First-principles data

PPbF₇ in P1̄ / HSE06 / calculated direct gap E_g,dir: 7.220 eV
ScVTa2O8 in P2, +1.5% biaxial strain in the (001) plane / SCAN+rVV10 / net magnetic moment μ: 0.17 Bohr magnetons per atom
TiFe₂In in P4/mmm, spiral magnetic structure, 90° turn angle / LDA (remark: doubtful: it includes the strain energy of another functional's geometry) / energy difference E − E(ferromagnetic start): 6.524 meV per Fe atom
Na₆PO₅Br in F4̄3m / HSE06 / calculated direct gap E_g,dir: 3.996 eV
Sc₅GaP₆ in P4/mmm / rev-vdW-DF2 / electronic density of states near the Fermi level (within about 0.4 eV): 0.238 states/eV per atom
PdNi₂Si₄ in R3̄m / r2SCAN / formation energy from the elements: -0.42 eV per atom
NbCo2 in P63/mmc, -1.5% biaxial strain in the (10-10) plane / HSE06 / calculated VBM–CBM gap: 0.00 eV; vs observed: unstrained NbCo2 (MgCu2 type, Fd-3m): band gap 0 eV (a metal, no gap)
PtZrVTe₆ in Cm / BEEF-vdW / electronic density of states near the Fermi level (within about 0.2 eV): 0.501 states/eV per atom / spin polarization near the Fermi level: 50.90 % / highest spin magnetic moment among all atomic sites: 1.562 μB
V₂CrIr₂CuGa₂ in P4̄m2 / PBEsol+DMFT / maximum dynamically screened moment of a d shell in the paramagnetic state: 0.319 μB / maximum instantaneous local moment of a d shell: 1.981 μB / quasiparticle mass enhancement factor m*/m_b: 1.251
nitrogen in Cmcm, at 1.5 GPa / HSE06+D3 / calculated VBM–CBM gap: 9.07 eV; vs observed: N2 (Pa-3): optical gap 8.5 eV (film, 6 K, VUV absorption)
nickel titanate in R32, R32 chemical order, 75% hetero-pairs / r2SCAN / calculated density: 5.122 g cm⁻³ / mean nearest-neighbour (NN) spacing: 1.963 Å; vs observed: NiTiO3 (R-3): density 5.097 g/cm³
KSeO₄ in P1̄, [100] axis strained uniaxially by +2.25% / r2SCAN (remark: doubtful: it relaxed to a cell whose proportions differ from the given one's by over 8%) / strain energy: 0.234 meV/atom / uniaxial tensile stress (negative in compression): 0.330 GPa
Ba₂LaTaO₆ in R3̄, [11̄00] axis strained uniaxially by +1.5% / PBEsol (remark: doubtful: the cells may differ in a second way, such as a distortion that only some of them made, so their differences needn't come from the stated change) / calculated VBM–CBM gap: 3.54 eV
PdCu₂Al₃ in P4/mmm / EAM (force field) (remark: doubtful: it relaxed to a cell whose proportions differ from the given one's by over 8%) / lowest optical phonon frequency at Γ (imaginary shown as negative): 90.78 cm-1
C₇Br₅N in Pc / r2SCAN+D3(BJ) / atomic volume: 20.7 Å3/atom
Zn₂Si₂PSb₂As in C2, biaxially strained by +4.5% in the (001) plane, cell otherwise fixed / HSE06 / calculated direct gap E_g,dir: 0.738 eV / strain energy: 42.76 meV/atom / mean biaxial stress (tension positive): 5.940 GPa
C₂N₄O₄Te₃ in C2/c, [100] axis strained uniaxially by +2% / HSE06+D3 / length of lattice vector a: 14.62 Å / lattice constant b: 9.122 Å / unit cell dimension c: 9.235 Å / calculated density: 3.525 g cm⁻³ / mean nearest-neighbour (NN) spacing: 1.506 Å / min. N–1NN distance: 1.226 Å
C₁₄H₁₄N₄Se₆ in P1̄ / SOGGA / electronic density of states near the Fermi level (within about 0.4 eV): 0.133 states/eV per atom
CsPbSb in P63mc / MACE-MPA-0 (machine-learned potential) / elastic tensor component C44: 9.85 GPa / Poisson's ratio (Voigt–Reuss–Hill average): 0.292 / isotropic aggregate V_P: 2.304 km s⁻¹ / S-wave velocity of the polycrystalline material: 1.248 km s⁻¹ / Debye temperature from elastic constants: 116.8 K
UPTe in I4/mmm / LDA / net magnetic moment μ: 0.46 Bohr magnetons per atom; vs observed: saturation moment per atom 0.4567 μB (5 K, spontaneous moment from easy-axis magnetisation)
Na₂SiMoN₄ in I4̄ / PET-OMat-S (machine-learned potential) / lowest optical phonon frequency at Γ (imaginary shown as negative): 132.4 cm-1
Cu₅Cd₂Al in I4/mmm / MACE-MPA-0 (machine-learned potential) (remark: without LO-TO splitting) / highest phonon wavenumber at q = 0 (without LO–TO splitting): 285 cm-1
CuCoSn₄ in I422 / r2SCAN / formation energy from the elements: 0.15 eV per atom
PuCd₃ in Pm3̄m / HSE03 (remark: not the ground state; doubtful: the cells may be in different spin or electronic states, so their differences needn't come from the stated change) / electronic density of states near the Fermi level (within about 0.4 eV): 1.203 states/eV per atom / highest spin magnetic moment among all atomic sites: 5.543 μB